With r2SCAN+U, we obtain for CoRh2O4 (Imma) a net spin moment of 0.0 Bohr magnetons per atom. Calculations on the (311) surface of FeBe2Si (F-43m) with r2SCAN (remark: perhaps lowered by a distortion) yield an E_surf of 1.2 J/m². With r2SCAN, we obtain for BaBi₆O (R3̄m) a net spin moment of 0.0 Bohr magnetons per atom. With linear response in r2SCAN, we obtain for Rh₂Ge (Fm3̄m) an electron-phonon mass enhancement parameter λ at the r2SCAN level of 0.36. Calculations on La₃Ti₂Ge₄N₁₁ (Pc) with r2SCAN yield a mean atomic volume of 15 Å³ per atom. Calculations on Ge2Te3 (R-3m) with r2SCAN+rVV10 yield a mass density of 6.31 g/cm3, a decomposition energy (negative if stable) of 47 meV atom⁻¹, an E_coh of 3.12 eV/atom and a N(E_F) of 0.53 per eV per atom. Calculations on CoSc₆AlO₁₂ (R3̄) (temperature: 300) with r2SCAN yield a r2SCAN BTE lattice thermal conductivity along c at 300 K of 16.40 W m-1 K-1. Calculations on the (13-41) surface of PtGe2S2 (R-3) with r2SCAN+rVV10 yield an E_surf of 1.0 J/m². Calculations on FeCoNi6 (Fm-3m) with phonons alone in PBEsol, with the spins held in order, at 300 K yield a resistivity due to electron-phonon scattering at 300 K of 2.08 uOhm cm and an electron mean free path due to electron-phonon scattering at 300 K of 66.6 nm. Calculations on Ca₂Y₃Zn₂N₅ (I4/mmm) with r2SCAN yield an average interband ε_2 from 800 to 2500 nm of 5.9, a spectrally averaged (700–1350 nm) volume-normalised absorption of a small nanosphere in water of 14.8 μm² per μm³ and a spectrally averaged (400–700 nm) volume-normalised absorption of a small nanosphere in water of 12.0 μm² per μm³. Calculations on KBa₂GaO₄ (Pnma) with r2SCAN yield a net spin moment of 0.0 Bohr magnetons per atom. Calculations on CsKI₂ (Fd3̄m) with r2SCAN+rVV10 yield a mean atomic volume of 49 Å³ per atom. Calculations on GaGeSe (R3̄m) with HSE06 yield a calculated E_g (direct) of 1.06 eV and a calculated band gap with SOC of 0.95 eV. With DD-RSH-CAM with spin-orbit coupling, we obtain for Ca₂PbS₃ (Cmcm) a calculated E_g of 1.6 eV. With PBEsol, we obtain for Ni₂GaAs (Pmn2₁) an enthalpy of formation of -0.4 eV/atom. Calculations on Zn2BeSe2Br2 (P-421m) with a calculation of effective masses (r2SCAN on HSE06's structure, without spin-orbit coupling) (remark: or more) yield a largest principal effective mass of holes of 50 m0. With r2SCAN, we obtain for Pt₅HgZn₄ (P4/mmm) a room-temperature resistivity of 4 uOhm cm. With r2SCAN, we obtain for MgS₂ (Pa3̄) a K_0 of 66 GPa. Calculations on Hf₂N (P3̄m1) with PBEsol yield a calculated E_g of 0.0 eV. Calculations on α-GeTe (R3m) (temperature: 300) with r2SCAN+rVV10 yield a lattice thermal conductivity along the most conductive direction at 300 K (BTE, r2SCAN) of 4.57 W m-1 K-1, a direction-averaged phonon thermal conductivity of the isotopically pure crystal at 300 K from the Boltzmann transport equation with r2SCAN of 4.05 W m-1 K-1, a fractional four-phonon contribution to the inverse lifetime of heat-carrying phonons at 300 K from Boltzmann transport theory at the r2SCAN level of 15.1 %, a Λ at κ_cum/κ_L = 0.5 (r2SCAN phonon BTE, 300 K) of 13.6 nm, an aa component of the lattice thermal conductivity tensor at 300 K (BTE with r2SCAN force constants) of 4.57 W m-1 K-1 and a BTE-calculated b-direction phonon thermal conductivity κ_ph at 300 K in r2SCAN of 4.57 W m-1 K-1. In experiments on it, the thermal conductivity is 5.9 W/(m K). Calculations on MgInAlS₄ (I4̄) with r2SCAN+rVV10 yield a mean atomic volume of 24 Å³ per atom. With r2SCANh, we obtain for PX-phase PbTiO₃ a calculated E_g (direct) of 3.39 eV, a calculated band gap with SOC of 3.35 eV, a mass density of 6.88 g/cm3 and a decomposition energy (negative if stable) of -20 meV atom⁻¹. Experiment gives PbTiO3 (macedonite, tetragonal, P4mm) a density of 7.82 g/cm³ (natural mineral). With TASK, we obtain for half-Heusler ZrPdGe a calculated min. direct gap minus E_g (TASK mGGA) of 0.96 eV. With Boltzmann equation in PET-OMat, on a structure that the potential relaxed and DFT didn't, we obtain for MgCoCr4O8 (F-43m) (temperature: 300) an average phonon linewidth-to-frequency ratio at 300 K from the Boltzmann transport equation with a machine-learned interatomic potential of 0.50 %, an off-diagonal fraction κ_OD/κ_L at 300 K (phonon Boltzmann transport, MLFF) of 1.00 %, a four-phonon scattering rate normalized to the total rate for heat-carrying phonons at 300 K (BTE with MLP force constants) of 3.0 % and a mean free path above which phonons carry half of the heat at 300 K (Boltzmann transport, machine-learned potential) of 208.1 nm. Calculations on TlAu₂ScCl₆ (C2/m) with HSEsol (remark: without LO-TO splitting) yield a maximum zone-center phonon frequency (no LO-TO splitting) of 339 cm⁻¹. Calculations on the (110) surface of hauerite (MnS2) (Pa-3) with r2SCAN (remark: may be polar) yield an E_surf of 0.6 J/m². Calculations on CaY₄ReIr₂AlH₂₄ (R3m) with HSE06 yield a calculated E_g (direct) of 2.29 eV. With r2SCAN+rVV10, we obtain for Sr₂LaO₃ (Immm) a mass density of 5.94 g/cm3, a decomposition energy (negative if stable) of 65 meV atom⁻¹, an E_coh of 5.79 eV/atom and a N(E_F) of 0.25 per eV per atom. Calculations on ilmenite NaNbO₃ with r2SCAN yield a mean atomic volume of 13 Å³ per atom. In the lab, it shows a volume of 12.83 Å³/atom (diffraction). Calculations on Ca₆CBi₂O(111) (Fm3̄m) with r2SCAN yield an IP of 3.5 eV. Calculations on TaP(112̄2) (P6̄m2) with r2SCAN yield a work function Φ of 3.9 eV. With r2SCAN+rVV10, we obtain for CsHgP (Cmcm) a K_0 of 17 GPa.